Relaxed structures from a DFT study of interstitial Mn in MgAl2O4 (Fd-3m)

They can include metastable forms and reference structures, such as a clean host or a free molecule. Learned potentials proposed many of the starting structures, and made any amorphous part.

A periodic cell (Al52Mg26MnO104, charge -2, atomic moments summing to 2.7 μB), relaxed in r2SCAN with forces of up to 0.17 eV/Å left:
183
Lattice="12.1271 4.0424 0 4.0424 0 12.1271 0 -12.1271 4.0424" pbc="T T T"
Mg 9.128 1.022 1
O 12.184 0.085 1.802
O 4.19 0.189 1.846
Al 1.919 -4.269 1.856
O 1.916 -2.116 1.869
O 10.014 -2.143 1.919
Al 8.1 -2.02 2.033
Al 6.102 0.024 2.023
Al 12.164 1.99 2.028
O 6.209 -1.89 2.125
O 8.032 -0.116 2.099
O 10.276 2.102 2.128
Mg 2.871 -0.634 2.903
Mg 7.125 -5.117 3.022
Mg 11.167 -1.017 3.028
Mn 3.258 -2.819 3.491
O 1.818 -4.334 3.703
O 3.884 -6.131 3.794
O 12.009 -5.971 3.92
O 10.199 -4.187 3.945
O 7.993 -1.913 3.934
O 6.319 -0.021 3.903
O 12.038 2.119 3.947
O 6.169 -8.167 3.965
Al 1.958 -6.142 3.964
Al 10.117 -6.098 4.037
Al 6.046 -1.987 4.042
Al 8.143 -0.002 4.021
O 4.16 -10.181 4.132
Al 6.061 -10.075 4.055
Al 8.093 -8.101 4.073
O 10.039 -7.999 4.142
Al 12.099 -4.08 4.054
O 4.285 -1.365 4.134
O 10.035 0.088 4.148
O 8.261 1.905 4.141
Al 10.156 1.999 4.053
O 1.875 -8.036 4.156
O 8.243 -6.213 4.178
O 6.101 -3.996 4.203
O 12.177 -2.221 4.15
Al 4.298 -4.458 4.4
Mg 0.996 -11.103 5.024
Mg 4.994 0.859 5.003
Mg 13.298 0.998 5.041
Mg 9.091 -3.046 5.055
Mg 5.067 -6.98 5.19
O 5.973 -10.182 5.949
O 1.897 -6.196 5.92
Al 3.83 -2.003 5.909
O 8.223 0.067 5.948
O 8.32 -8.07 5.967
O 10.074 -6.217 5.96
O 4.599 -5.017 5.993
O 12.232 -3.96 5.969
O 5.902 -2.242 5.956
O 10.016 1.882 5.961
Al 8.086 1.959 6.042
Al 4.06 -10.067 6.05
Al 2.017 -8.095 6.065
Al 10.175 -8.137 6.053
Al 8.226 -6.152 6.145
Al 6.195 -4.152 6.128
Al 12.135 -2.031 6.056
Al 10.137 -0.019 6.059
O 2.121 -10.018 6.179
O 3.926 -8.199 6.195
O 12.072 -8.204 6.19
O 8.066 -4.21 6.232
O 10.221 -1.932 6.179
O 12.039 -0.119 6.164
O 6.482 -6.257 6.303
O 3.84 -0.052 6.268
O 14.019 2.302 6.298
Mg 7.043 -1.06 7.041
Mg 7.11 -9.095 7.087
Mg 3.047 -5.032 7.059
Mg 11.1 -5.037 7.096
O 3.908 -10.022 7.981
O 2.118 -8.193 7.985
O 10.248 -8.214 7.979
O 6.238 -4.225 8.015
O 3.866 -1.9 8.022
O 12.016 -1.925 7.974
O 10.222 -0.126 7.972
Al 1.983 -10.064 8.115
Al 4.041 -8.11 8.114
Al 12.116 -8.077 8.123
Al 6.126 -6.144 8.118
O 8.104 -5.97 8.086
Al 8.132 -4.081 8.142
Al 10.107 -2.023 8.09
Al 4.009 -0.021 8.109
Al 12.127 -0.012 8.081
Al 14.114 2.041 8.12
O 5.955 -8.052 8.242
O 4.153 -6.232 8.25
O 12.201 -6.125 8.22
O 10.02 -3.916 8.237
O 8.192 -2.145 8.196
O 5.948 0.073 8.192
O 14.01 0.092 8.21
O 1.836 -11.917 8.266
O 12.196 1.889 8.255
Mg 5.048 -3.049 9.044
Mg 13.125 -3.034 9.102
Mg 9.118 1.001 9.096
Mg 9.159 -7.135 9.167
O 4.148 -8.021 10.033
O 12.16 -7.896 10.028
O 5.975 -6.23 10.021
O 13.984 -6.115 10.035
O 8.203 -3.917 10.035
O 9.992 -2.111 10.007
O 4.167 0.113 10.015
O 12.216 0.081 10.009
O 14.008 1.889 10.024
Al 6.061 -8.163 10.108
Al 4.046 -6.096 10.099
Al 12.091 -6.021 10.123
Al 8.084 -2.017 10.109
Al 6.067 -0.006 10.098
Al 14.123 -0.027 10.087
Al 12.11 2 10.13
O 6.163 -10.086 10.191
O 7.985 -8.275 10.199
Al 14.077 -8.007 10.196
O 10.208 -5.92 10.246
O 3.909 -4.169 10.173
O 12 -4.12 10.249
Al 10.098 -4.015 10.155
O 6.17 -1.914 10.199
O 14.246 -1.936 10.219
O 7.979 -0.105 10.208
O 10.21 2.129 10.239
Mg 3.026 -9.124 11.146
Mg 11.158 -9.136 11.114
Mg 7.093 -5.078 11.127
Mg 11.114 -1.021 11.147
Mg 15.161 3.017 11.081
O 7.984 -10.058 11.996
O 6.185 -8.275 11.988
O 3.913 -5.972 11.989
O 11.998 -5.929 12.046
O 7.976 -1.896 12.009
O 6.184 -0.101 12.016
O 14.239 -0.123 11.986
O 12.017 2.127 12.029
Al 6.066 -10.166 12.1
Al 8.114 -8.16 12.093
O 14.223 -8.139 12.122
Al 10.097 -6.075 12.134
O 10.199 -4.132 12.057
Al 3.999 -4.028 12.054
O 5.874 -3.951 12.131
Al 6.062 -2.032 12.105
Al 14.144 -2.035 12.126
Al 8.104 0.021 12.105
O 10.033 -8.01 12.23
O 8.207 -6.282 12.155
Al 12.11 -4.035 12.155
O 4.15 -2.116 12.211
O 10.013 0.134 12.233
O 4.159 -10.22 12.261
O 14.038 -3.944 12.252
O 12.245 -2.14 12.251
Mg 4.982 -7.197 13.036
Mg 13.086 -7.053 13.182
Mg 9.03 -3.032 13.224
O 7.795 -4.327 13.906
O 5.965 -10.23 14.031
O 8.209 -8.039 13.98
O 9.981 -6.189 14.025
Al 4.044 -10.122 14.143
Al 8.028 -6.137 14.054
O 12.246 -3.94 14.054
Al 10.102 -8.092 14.162
O 6.099 -6.148 14.151
Al 14.146 -4.054 14.16
O 3.911 -8.229 14.259
O 12.005 -8.2 14.291
O 14.249 -5.963 14.266
Mg 7.076 -9.083 15.139

A periodic cell (Al52Mg26MnO104, charge +2, atomic moments summing to 4.7 μB), relaxed in r2SCAN:
183
Lattice="12.1271 4.0424 0 4.0424 0 12.1271 0 -12.1271 4.0424" pbc="T T T"
Mg 9.079 1.038 1.01
O 10.017 -2.152 1.899
O 1.913 -2.118 1.926
O 4.155 0.111 1.916
O 12.234 0.13 1.922
Al 2.017 -4.029 2.031
Al 8.088 -2.012 2.025
Al 6.071 -0.003 2.013
Al 12.131 2.04 2.025
O 3.927 -4.146 2.142
O 6.183 -1.92 2.129
O 7.983 -0.11 2.124
O 10.214 2.146 2.129
Mg 7.06 -5.04 3.021
Mg 3.038 -1.005 3.04
Mg 11.105 -0.99 3.026
O 6.151 -8.193 3.925
O 3.917 -5.955 3.937
O 10.213 -4.166 3.935
O 2.12 -4.148 3.941
O 7.979 -1.909 3.923
O 6.177 -0.112 3.922
O 12.013 2.166 3.932
Al 8.058 -8.092 4.025
Al 10.07 -6.089 3.999
Al 2.015 -6.05 4.034
O 12.004 -5.953 3.962
Al 12.108 -4.046 4.034
Al 6.064 -2.021 4.041
Al 8.08 0.014 4.032
Al 10.094 2.046 4.034
O 9.972 -7.992 4.121
O 8.162 -6.182 4.119
Al 4.034 -4.04 4.052
O 12.214 -2.141 4.144
O 9.986 0.138 4.137
O 8.181 1.933 4.147
O 4.152 -10.216 4.159
O 1.882 -7.978 4.158
O 5.949 -3.932 4.157
O 4.15 -2.125 4.16
O 1.915 0.143 4.17
Mg 1.033 -11.125 5.043
Mg 5.05 -7.065 5.041
Mg 9.083 -3.03 5.042
Mg 5.072 1.006 5.041
Mg 13.148 1.051 5.038
O 8.159 -7.991 5.935
O 9.915 -6.234 5.877
O 8.178 0.136 5.94
O 9.979 1.953 5.935
O 5.951 -10.214 5.953
Al 2.042 -8.07 6.02
Al 10.075 -8.11 6.033
O 1.879 -6.173 5.951
Al 8.037 -6.086 6.033
O 4.141 -3.934 5.963
O 12.209 -3.93 6.038
O 5.953 -2.131 5.954
Al 12.094 -1.918 5.997
Al 10.084 0.053 6.04
Al 4.058 -10.112 6.052
Al 6.05 -4.04 6.065
Al 4.045 -2.018 6.064
O 10.186 -1.869 6.142
Al 2.043 0.003 6.079
O 11.994 -0.044 6.133
O 2.129 -9.971 6.18
O 3.921 -8.177 6.18
O 12.01 -8.158 6.176
O 6.155 -5.958 6.184
O 7.978 -4.165 6.17
O 2.137 -1.883 6.172
O 3.942 -0.079 6.188
Mg 10.995 -5.227 6.947
Mg 7.054 -9.091 7.076
Mg 3.006 -5.06 7.092
Mg 7.084 -1.011 7.057
O 11.954 -1.776 7.906
O 10.179 -0.048 7.947
O 3.938 -9.979 7.974
O 2.131 -8.187 8.027
O 10.213 -8.154 7.964
O 7.978 -5.956 7.967
O 6.172 -4.156 7.979
O 3.934 -1.909 7.972
Al 2.055 -10.133 8.061
Al 4.079 -8.072 8.062
Al 12.118 -8.077 8.076
Al 6.062 -6.057 8.092
Al 8.075 -4.05 8.064
Al 10.044 -1.922 8.052
Al 4.085 -0.044 8.123
Al 12.116 0.068 8.07
Al 14.147 2.038 8.085
O 5.936 -7.979 8.231
O 4.151 -6.173 8.213
O 12.241 -6.1 8.196
O 10.085 -3.936 8.166
O 8.197 -2.148 8.178
O 5.997 0.079 8.22
O 14.027 0.139 8.181
O 12.235 1.953 8.182
Mn 12.297 -3.609 8.254
Mg 9.079 -7.071 9.109
Mg 5.062 -3.015 9.092
Mg 9.079 1.034 9.108
O 4.018 -7.977 10.027
O 12.256 -7.94 9.996
O 5.935 -6.185 10.016
O 14.054 -6.05 10.009
O 8.203 -3.945 9.969
Mg 14.041 -3.727 10.001
O 10.002 -2.137 9.966
O 4.182 0.076 10.038
O 12.223 0.136 9.978
O 14.028 1.929 9.984
Al 8.07 -10.087 10.098
Al 6.056 -8.086 10.135
Al 12.105 -6.09 10.138
Al 4.068 -5.98 10.123
Al 10.066 -4.03 10.126
Al 8.085 -2.021 10.11
Al 6.091 -0.02 10.128
Al 14.128 0.02 10.088
Al 12.115 2.036 10.1
O 6.143 -9.985 10.236
O 7.954 -8.18 10.223
O 10.223 -5.929 10.21
O 3.936 -4.112 10.221
O 12.07 -4.145 10.217
O 6.192 -1.926 10.225
O 14.277 -1.866 10.24
O 7.997 -0.124 10.22
O 10.203 2.144 10.21
Mg 11.105 -9.076 11.107
Mg 7.063 -5.037 11.119
Mg 11.135 -1.017 11.094
Mg 15.155 3.012 11.122
Mg 3.198 -9.293 11.28
O 7.978 -9.979 12.015
O 6.145 -8.201 12.028
O 14.279 -8.158 12.017
O 3.941 -5.917 12.032
O 12.015 -5.937 12.021
O 10.223 -4.135 12.007
O 7.99 -1.924 12.016
O 6.199 -0.12 12.031
O 14.256 -0.07 12.023
O 12.003 2.135 12.006
Al 8.074 -8.069 12.129
Al 10.089 -6.06 12.137
Al 4.046 -4.004 12.139
O 14.07 -3.94 12.108
Al 6.077 -2.019 12.139
Al 8.102 -0.009 12.129
Al 10.104 2.021 12.118
Al 6.115 -10.133 12.167
O 9.986 -7.955 12.226
O 8.185 -6.156 12.231
Al 12.104 -4.032 12.168
O 5.956 -3.921 12.248
O 12.254 -2.135 12.242
Al 14.161 -1.94 12.159
O 10.005 0.105 12.233
O 4.251 -10.304 12.338
O 4.163 -2.111 12.253
Mg 5.052 -7.055 13.148
Mg 13.123 -7.083 13.147
Mg 9.089 -3.03 13.152
O 8.182 -7.958 14.031
O 9.984 -6.158 14.031
O 12.272 -3.944 14.026
O 5.994 -10.237 14.084
Al 10.092 -8.079 14.145
Al 14.17 -4.05 14.147
Al 4.085 -10.144 14.204
O 3.937 -8.213 14.247
O 11.996 -8.188 14.249
Al 8.075 -6.05 14.151
O 14.278 -5.954 14.229
O 6.164 -5.944 14.267
Mg 7.09 -9.081 15.171

A periodic cell (Al52Mg26MnO104, charge +4, atomic moments summing to 2.9 μB), relaxed in r2SCAN with forces of up to 0.10 eV/Å left:
183
Lattice="12.1271 4.0424 0 4.0424 0 12.1271 0 -12.1271 4.0424" pbc="T T T"
Mg 9.101 1.022 1.018
O 1.912 -2.115 1.895
O 9.978 -2.125 1.896
O 4.095 0.131 1.94
O 12.255 0.103 1.902
Al 2.033 -4.051 2.019
Al 12.143 1.988 1.988
O 3.931 -4.161 2.145
Al 8.078 -1.992 2.066
O 6.18 -1.897 2.124
O 7.969 -0.106 2.126
Al 6.033 0.027 2.074
O 10.253 2.146 2.113
Mg 11.122 -1.011 3.012
Mg 7.041 -5.041 3.055
Mg 3.016 -1.026 3.057
O 6.145 -8.194 3.937
O 3.92 -5.974 3.944
O 2.112 -4.17 3.93
O 10.231 -4.155 3.923
Al 12.115 -4.037 3.93
O 6.167 -0.104 3.949
O 12.036 2.108 3.893
Al 8.052 -8.088 4.044
Al 2.03 -6.062 4.027
Al 10.03 -6.087 4.014
O 7.978 -1.907 3.953
Al 10.102 1.999 4.034
Al 6.024 -10.066 4.075
O 9.97 -7.996 4.132
O 8.16 -6.179 4.136
O 12.011 -5.942 4.095
Al 4.032 -4.049 4.058
Al 6.053 -2.021 4.062
Al 8.086 -0.004 4.058
O 1.847 0.138 4.139
O 10.019 0.098 4.149
O 8.214 1.899 4.148
O 4.093 -10.193 4.179
O 1.853 -8 4.176
O 5.935 -3.924 4.163
O 12.205 -2.181 4.166
O 4.137 -2.134 4.165
Mg 1.181 -11.25 4.915
Mg 13.15 0.998 5.05
Mg 5.046 -7.073 5.078
Mg 9.11 -3.046 5.069
Mg 5.047 1.025 5.064
O 8.159 -7.999 5.946
O 1.877 -6.189 5.943
O 9.921 -6.213 5.916
O 10.033 1.897 5.95
O 5.906 -10.185 5.996
Al 2.054 -8.064 6.039
Al 10.032 -8.118 6.042
O 4.123 -3.939 5.968
O 5.937 -2.136 5.969
Al 12.128 -1.982 6.016
O 8.221 0.104 5.969
Al 4.019 -10.104 6.074
Al 8.064 -6.065 6.062
Al 6.04 -4.045 6.066
Al 4.028 -2.028 6.067
Al 10.109 0.007 6.05
Al 14.145 4.035 6.078
O 2.012 -9.994 6.18
O 3.88 -8.185 6.221
O 12.016 -8.021 6.186
O 6.168 -5.953 6.181
Mg 11.717 -5.884 6.248
O 7.972 -4.151 6.176
O 12.207 -3.964 6.169
O 2.093 -1.898 6.178
O 10.251 -1.906 6.18
O 3.906 -0.105 6.159
O 12.053 -0.134 6.217
Mg 7.07 -9.103 7.099
Mg 3.005 -5.068 7.093
Mg 7.08 -1.024 7.063
O 3.879 -9.955 7.993
O 1.915 -8.197 7.974
O 10.233 -8.209 7.965
O 7.983 -5.949 7.974
O 6.172 -4.154 7.973
Al 8.05 -4.074 8.048
O 12.047 -2.132 8.001
O 3.913 -1.9 7.98
O 10.28 -0.139 7.989
Al 2.052 -10.13 8.113
Al 12.11 -8.197 8.094
Al 4.077 -8.053 8.122
Al 6.064 -6.064 8.085
Mn 12.127 -4.044 8.085
Al 10.076 -1.998 8.057
Al 4.04 0.004 8.07
Al 12.144 0.112 8.076
Al 14.152 2.044 8.094
O 5.956 -7.973 8.197
O 4.144 -6.179 8.195
O 12.206 -5.956 8.169
O 10.211 -3.931 8.197
O 8.248 -2.172 8.177
O 5.959 0.104 8.178
O 14.02 0.123 8.204
O 12.218 1.934 8.235
Mg 9.122 -7.059 9.076
Mg 5.056 -3.024 9.07
Mg 9.111 1.026 9.07
O 8.247 -3.942 9.948
Mg 12.537 -2.202 9.921
O 4.155 -7.977 9.993
O 12.201 -7.952 9.953
O 5.958 -6.174 9.989
O 14.003 -6.18 9.99
O 12.047 -4.122 10.002
O 10.115 -2.134 9.99
O 12.239 -0.064 9.984
O 4.158 0.106 10.001
O 14.001 1.896 10.014
Al 8.099 -10.099 10.103
Al 6.087 -8.082 10.104
Al 4.062 -6.062 10.108
Al 10.072 -4.064 10.131
Al 8.108 -2.023 10.095
Al 6.094 -0.027 10.053
Al 14.222 0.033 10.127
Al 12.112 2.054 10.139
O 6.19 -9.992 10.201
O 8.004 -8.188 10.203
Al 12.126 -6.104 10.155
O 10.249 -5.939 10.227
O 3.968 -4.128 10.224
O 6.221 -1.942 10.174
O 8.033 -0.131 10.187
O 10.216 2.114 10.232
O 14.333 -1.872 10.254
Mg 3.017 -9.081 11.101
Mg 11.104 -9.084 11.12
Mg 7.082 -5.055 11.092
Mg 15.154 3.02 11.109
Mg 10.947 -0.878 11.254
O 6.244 -0.187 11.93
O 7.989 -9.993 12.006
O 6.192 -8.203 12.007
O 14.234 -8.183 12.021
O 3.967 -5.949 12.034
O 12.049 -5.904 12.005
O 10.273 -4.127 11.994
O 8.035 -1.934 11.991
O 14.285 -0.09 12.038
O 11.99 2.112 12.024
Al 6.074 -10.106 12.107
Al 8.095 -8.079 12.112
Al 10.097 -6.066 12.143
Al 4.076 -4.04 12.125
Al 6.103 -2.062 12.095
O 12.243 -2.143 12.075
Al 8.085 0 12.127
O 4.149 -10.221 12.217
O 10.014 -7.958 12.24
O 8.207 -6.153 12.227
Al 12.139 -4.047 12.24
O 5.982 -3.934 12.233
O 14.024 -3.93 12.247
O 4.18 -2.112 12.231
Al 14.224 -1.998 12.156
O 9.925 0.187 12.323
Mg 5.086 -7.086 13.115
Mg 13.132 -7.074 13.159
Mg 9.102 -3.05 13.163
O 5.946 -10.23 14.046
O 8.196 -7.966 14.026
O 10.002 -6.155 14.031
Al 4.048 -10.136 14.104
Al 8.085 -6.063 14.149
Al 14.148 -4.042 14.149
O 12.226 -3.901 14.065
O 3.943 -8.226 14.232
Al 10.094 -8.077 14.151
O 11.999 -8.188 14.268
O 6.168 -5.972 14.266
O 14.277 -5.96 14.274
Mg 7.067 -9.077 15.134

A periodic cell (Al24Mg12MnO48, charge +1, atomic moments summing to 3.8 μB), relaxed in r2SCAN with forces of up to 0.17 eV/Å left:
85
Lattice="-8.0847 -4.0424 4.0424 -4.0424 4.0424 8.0847 -4.0424 8.0847 -4.0424" pbc="T T T"
Al -2.031 4.043 -2.007
Al -6.045 8.087 -1.958
Al -3.974 6.133 -1.9
O -5.906 6.182 -1.878
O -9.84 4.015 -0.103
Al -8.015 4.053 0.007
Al -6.04 6.073 0.049
O -4.136 6.173 -0.026
O -5.967 7.958 -0.028
Al -2.036 2.035 0.079
O -7.923 5.946 0.114
O -3.944 1.922 0.16
O -6.131 4.164 0.156
Mg -11.207 4.875 0.943
Mg -7.061 9.105 1.048
Mg -7.05 0.997 1.053
O -3.932 0.109 1.964
O -10.121 1.86 2.03
O -2.147 1.923 1.964
O -7.941 4.151 1.956
Al -8.129 6.037 1.968
O -6.182 5.953 1.982
O -8.221 -0.146 2.123
Al -4.043 2.02 2.07
Al -6.052 4.059 2.058
O -10.065 6.095 2.086
O -8.27 7.94 2.053
O -5.959 2.153 2.175
O -4.16 3.943 2.19
O -12.254 4.016 2.31
Mg -5.033 -1.037 3.075
Mg -9.074 3.05 3.077
Mg -5.047 7.093 3.069
Mn -8.878 10.051 3.254
O -8.221 -1.928 3.931
O -10.029 -0.146 3.93
O -8.3 6.185 3.851
O -10.096 7.94 3.882
Al -8.115 -0.021 4.037
Al -6.076 1.978 4.03
O -4.164 2.13 3.973
Al -10.183 6.037 4.022
O -6.212 0.084 4.131
O -5.956 3.93 4.094
Al -3.989 4.043 4.062
Al -12.143 4.053 4.135
Al -8.097 7.967 4.055
O -7.982 1.892 4.17
O -10.195 4.151 4.21
O -12.037 5.946 4.228
O -6.219 8.218 4.165
O -7.687 10.604 4.464
Mg -7.246 5.157 4.905
Mg -11.098 0.997 5.101
Mg -11.099 9.107 5.089
O -8.021 0.084 5.941
O -6.221 1.892 5.93
O -7.986 8.218 5.932
Al -6.146 -0.135 6.006
O -11.995 4.165 6.019
O -3.911 4.171 5.96
O -10.169 5.952 5.968
Al -8.122 1.978 6.077
Al -10.094 4.058 6.099
Al -12.102 6.073 6.11
Al -14.108 8.087 6.106
O -9.977 2.152 6.193
O -8.058 3.93 6.196
O -5.988 6.045 6.165
O -14.03 6.182 6.245
O -12.178 7.959 6.184
Mg -5.813 3.916 6.341
Mg -9.077 -1.037 7.118
Mg -9.083 7.092 7.103
O -8.178 2.13 7.988
O -9.961 3.944 7.991
O -12.177 6.173 8.015
Al -10.081 2.021 8.109
O -10.187 0.109 8.221
O -11.991 1.922 8.208
Al -8.09 4.043 8.163
O -6.192 4.171 8.241
Al -14.05 6.133 8.178
O -10.188 1.922 10.005
Al -12.073 2.034 10.116

A periodic cell (Al24Mg12MnO48, charge +1, atomic moments summing to 3.8 μB), relaxed in r2SCAN with forces of up to 0.17 eV/Å left:
85
Lattice="-8.0847 -4.0424 4.0424 -4.0424 4.0424 8.0847 -4.0424 8.0847 -4.0424" pbc="T T T"
Al -4.087 6.061 -2.014
O -5.975 6.174 -1.905
Al -2.101 1.97 -0.073
O -9.966 3.925 -0.136
Al -8.068 4.048 -0.056
O -4.169 6.173 -0.105
O -5.974 7.986 -0.118
Al -6.075 6.076 -0.008
O -3.974 1.925 0.077
O -6.197 4.154 0.111
O -7.982 5.965 0.116
Mg -7.069 1.002 0.996
Mg -7.08 9.132 0.985
Mg -10.372 4.194 1.766
O -3.962 0.142 1.901
O -2.133 1.917 1.855
O -10.175 2.052 1.934
O -8.095 4.164 1.906
O -6.181 5.941 1.91
Al -10.089 0.01 2.021
Al -2.038 0.015 1.988
Al -4.049 2.026 1.984
Al -6.06 4.034 2.003
Al -8.034 6.117 2.031
O -5.98 2.138 2.132
O -12.254 3.92 2.143
O -4.159 3.932 2.083
Al -10.014 8.23 2.097
O -8.178 -0.117 2.159
O -9.934 6.204 2.175
O -8.136 8.011 2.166
Mg -5.02 -1 2.986
Mg -5.058 7.098 3.002
Mg -8.914 2.935 3.188
O -8.466 -2.459 3.652
O -9.943 -0.115 3.934
O -4.115 2.151 3.872
O -5.957 3.941 3.892
O -8.178 6.201 3.936
Al -8.076 0.122 4.045
Al -4.009 4.042 3.968
Al -12.172 4.051 4.04
O -10.204 4.163 4.005
O -9.95 8.012 3.969
Al -5.969 2.051 4.073
O -11.996 5.965 4.133
Al -10.086 6.117 4.072
Al -8.044 8.113 4.066
O -6.03 0.146 4.217
O -7.852 1.904 4.238
O -6.131 8.24 4.171
O -7.941 10.02 4.17
Mn -7.115 -1.926 4.697
Mg -11.113 1.005 5.034
Mg -7.081 5.042 5.021
Mg -11.127 9.13 5.026
O -3.903 4.09 5.801
O -11.997 4.151 5.911
O -10.2 5.941 5.926
O -7.892 0.157 6.026
O -6.091 1.998 6.008
Al -10.106 4.037 6.043
Al -12.116 6.075 6.035
O -7.941 8.241 5.978
O -9.97 2.142 6.115
Al -8.025 2.055 6.126
O -8.215 3.941 6.14
O -14.013 6.173 6.139
O -6.038 6.233 6.071
O -12.225 7.987 6.14
Mg -9.083 -1.018 7.033
Mg -9.11 7.099 7.048
Mg -4.954 3.2 7.148
O -10.021 3.928 7.944
O -12.214 6.172 7.945
O -8.229 2.151 7.983
Al -14.123 6.061 8.026
O -10.182 0.134 8.131
O -12.017 1.922 8.13
Al -10.113 2.021 8.05
Al -8.135 4.047 8.084
O -6.303 4.092 8.191
O -10.245 1.915 9.987
Al -12.19 1.97 10.001
Al -10.109 0.006 10.061

A periodic cell (Al24Mg12MnO48, charge +1, atomic moments summing to 3.8 μB), relaxed in r2SCAN with forces of up to 0.17 eV/Å left:
85
Lattice="-8.0847 -4.0424 4.0424 -4.0424 4.0424 8.0847 -4.0424 8.0847 -4.0424" pbc="T T T"
Al -4.042 6.025 -2.099
O -5.909 6.099 -2.06
O -6.539 7.747 -0.379
O -4.159 6.168 -0.195
O -9.974 3.874 -0.12
Al -6.117 5.982 -0.126
Al -2.021 2.048 -0.003
Al -8.068 3.995 0.023
O -3.917 1.955 0.066
O -6.149 4.125 0.084
O -8.032 5.818 0.11
Mg -7.011 0.972 1.004
Mg -11.07 5.039 0.965
Mn -5.731 8.434 1.097
Mg -7.802 9.762 1.645
O -4.029 0.139 1.776
O -10.209 1.908 1.884
O -2.13 1.902 1.898
O -7.922 4.124 1.926
O -6.135 5.984 1.854
Al -2.107 -0.024 1.953
Al -4.033 2.017 1.99
Al -6.028 4.043 1.998
Al -8.057 6.032 1.987
Al -10.097 8.017 2.009
O -8.159 -0.119 2.122
O -5.944 2.145 2.107
O -12.259 3.916 2.056
O -4.128 3.95 2.106
O -9.976 6.122 2.131
O -8.187 7.928 2.128
Mg -9.023 2.981 3.007
Mg -4.92 -0.972 3.068
Mg -4.994 6.955 3.138
O -8.179 -1.935 3.924
O -9.96 -0.102 3.909
O -4.151 2.147 3.885
O -5.921 3.949 3.913
Al -11.912 3.993 3.864
O -8.145 6.138 3.912
O -9.956 7.933 3.918
Al -8.044 -0.02 4.031
Al -6.05 2.02 3.988
Al -4.003 4.026 4.002
Al -10.034 6.047 4.035
Al -8.047 8.02 4.025
O -7.927 9.957 4.001
O -6.149 0.092 4.145
O -10.136 4.103 4.147
O -6.126 8.172 4.135
O -7.925 1.895 4.169
O -11.928 5.944 4.158
Mg -11.112 1.013 5.007
Mg -11.119 9.033 4.989
Mg -7.045 5.031 5.05
O -6.016 1.888 5.94
O -10.133 5.917 5.941
O -7.933 8.182 5.903
O -7.935 0.096 5.957
O -3.884 3.999 5.958
Al -8.066 1.995 6.055
Al -10.072 4 6.071
O -11.971 4.16 6.105
Al -11.985 6.086 6.099
Al -14.072 8.094 6.067
O -9.982 2.101 6.157
O -8.16 3.899 6.152
O -13.981 6.153 6.168
O -5.907 6.152 6.158
O -12.183 7.94 6.175
Mg -9.058 7.093 7.04
Mg -9.073 -1.058 7.073
Mg -5.137 3.121 7.193
O -8.156 2.112 7.937
O -9.977 3.895 7.946
Al -8.106 4.067 8.04
O -12.183 6.158 7.992
Al -10.052 1.993 8.091
Al -14.077 6.036 8.095
O -10.16 0.089 8.205
O -6.221 4.207 8.186
O -11.954 1.846 8.25
O -10.168 1.888 10.029
Al -12.075 2.004 10.126
Al -14.107 4.022 10.091

A periodic cell (Al24Mg12MnO48, atomic moments summing to 2.9 μB), relaxed in r2SCAN with forces of up to 0.22 eV/Å left:
85
Lattice="-8.0847 -4.0424 4.0424 -4.0424 4.0424 8.0847 -4.0424 8.0847 -4.0424" pbc="T T T"
Al -4.216 6.362 -2.365
O -6.041 6.293 -1.926
Mn -3.597 5.102 -0.673
O -10.066 3.948 -0.143
O -5.984 8.009 -0.076
Al -2.05 2.056 0
Al -8.162 4.066 0.012
O -3.956 1.945 0.135
O -6.297 4.147 0.15
O -8.049 5.972 0.11
Al -6.111 6.068 0.068
O -4.267 6.297 0.556
Mg -7.132 1.074 0.994
Mg -11.133 5.111 0.986
Mg -7.128 9.116 1.03
O -10.142 1.849 1.721
O -2.19 1.991 1.944
O -8.112 4.134 1.922
O -3.978 0.174 1.95
Al -4.121 2.057 2.047
O -6.336 5.926 1.973
Al -8.184 6.05 2.013
O -8.199 -0.102 2.109
Al -2.105 0.105 2.088
O -12.287 4.053 2.149
Al -6.186 4.051 2.058
O -10.078 6.215 2.132
O -8.266 7.981 2.096
O -6.027 2.15 2.158
O -4.261 3.923 2.203
Mg -5.02 7.015 2.865
Mg -5.095 -0.964 3.047
Mg -9.243 2.971 3.04
O -8.221 -1.873 3.934
O -8.268 6.161 3.882
O -10.024 8.011 3.938
O -10.01 -0.101 3.981
Al -8.124 0.037 4.046
O -4.217 2.149 3.97
O -6.026 3.948 3.98
Al -10.138 6.088 4.047
Al -8.096 8.041 3.972
O -6.167 8.176 3.966
O -8.022 10.01 4.007
Al -6.13 2.047 4.054
Al -4.116 4.064 4.072
O -6.235 0.136 4.166
O -8.031 1.937 4.169
Al -12.147 4.063 4.151
O -10.251 4.186 4.182
O -12.029 5.983 4.175
Mg -7.138 5.128 5.044
Mg -11.141 9.132 5.063
Mg -10.939 0.88 5.506
O -7.851 7.934 5.809
Al -5.985 8.028 5.828
O -3.947 4.184 5.943
O -8.043 0.159 5.978
O -6.228 1.934 5.96
O -12 4.286 6.044
O -10.212 6.026 5.951
Al -6.119 0.029 6.074
Al -8.1 2.088 6.09
Al -10.111 4.13 6.1
Al -12.121 6.133 6.061
O -14.055 6.227 6.11
O -8.193 4.001 6.209
O -5.919 6.163 6.156
O -12.279 8.028 6.158
O -9.959 2.249 6.261
Mg -5.138 3.111 7
Mg -9.09 -1.01 7.118
Mg -9.135 7.127 7.104
O -12.26 6.226 7.93
O -8.196 2.197 8.016
O -9.999 4.007 8.024
Al -14.139 6.054 7.976
O -10.253 0.167 8.144
Al -10.111 2.102 8.13
Al -8.104 4.096 8.113
O -12.034 1.945 8.181
O -6.181 4.202 8.234
O -10.236 1.941 10.003
Al -10.129 0.033 10.079
Al -12.129 2.038 10.108
